Zn2(AsO4)(OH) [Pnnm] was studied in r²SCAN (remark: without LO-TO splitting), where its highest Γ-point phonon frequency equals 3742 1/cm. When Zn2(AsO4)(OH) (Pnnm) is measured, the highest zone-centre phonon is 3540 cm⁻¹ (powder, FTIR transmission).

Within r²SCAN+rVV10, AuSb2F12 [P-1, no. 2] (remark: without LO-TO splitting) is found to have a highest Γ-point phonon frequency of 699 1/cm.

BaSr5S6 [C2/m] was studied in r²SCAN+rVV10 (remark: without LO-TO splitting), where its highest Γ-point phonon frequency equals 253 1/cm.

VMgP4O12 [C2/c, no. 15] was studied in r²SCAN+U (remark: without LO-TO splitting), where its highest Γ-point phonon frequency equals 1346 1/cm.

Cu3CaBa2F14 [C2/c, no. 15] was studied in r²SCAN (remark: without LO-TO splitting), where its highest Γ-point phonon frequency equals 549 1/cm.

NaLi2Ba3H9 [P-3m1] was studied in r²SCAN (remark: without LO-TO splitting), where its highest Γ-point phonon frequency equals 1174 1/cm.

Within r²SCAN, Tm6UO12 [R-3] (remark: without LO-TO splitting) is found to have a highest Γ-point phonon frequency of 741 1/cm.

Cs3Mg2Cl7 [I4/mmm] was studied in r²SCAN+rVV10 (remark: without LO-TO splitting), where its highest Γ-point phonon frequency equals 297 1/cm.

high-BaSi2O5 was studied in r²SCAN (remark: without LO-TO splitting), where its highest Γ-point phonon frequency equals 1182 1/cm.

CrB-type PtHf was studied in r²SCAN (remark: without LO-TO splitting), where its highest Γ-point phonon frequency equals 157 1/cm.

Within r²SCAN+rVV10, SnS2 [R-3m] (remark: without LO-TO splitting) is found to have a highest Γ-point phonon frequency of 362 1/cm. When SnS2 (P-3m1) is measured, the highest zone-centre phonon is 339 cm⁻¹ (single crystal, room-temperature far-infrared reflectivity).

La2S3O12 [C2/c, no. 15] was studied in r²SCAN (remark: without LO-TO splitting), where its highest Γ-point phonon frequency equals 1277 1/cm.